Computed values

| Compound | Symmetry | Functional | Unit-cell edge length a [angstrom] | c [angstrom] | ρ [g cm⁻³] | Average distance from each atom to its closest neighbor [angstrom] | Closest atom–atom distance [angstrom] | measured |
|---|---|---|---|---|---|---|---|---|
| GdZnPO | R-3m | PBEsol | 3.879 | 30.16 | 6.835 | 2.317 | 2.274 | a = 3.918, c = 30.531 Å (single crystal, 300 K, single-crystal X-ray diffraction) |